First-principles data

[SCAN+rVV10] Na2TeO4 [I-42m]: cell volume per atom = 18 A^3/atom; vs lab value: Na2TeO4 (Pbcn): volume 13.22 Å³/atom (diffraction)
[Stillinger-Weber (force field)] CdS (cadmium sulfide) [P42/mnm], under uniaxial strain of -3.6% in the [110] direction: cell volume per atom = 27 A^3/atom; vs lab value: unstrained CdS (F-43m): volume 24.81 Å³/atom (diffraction)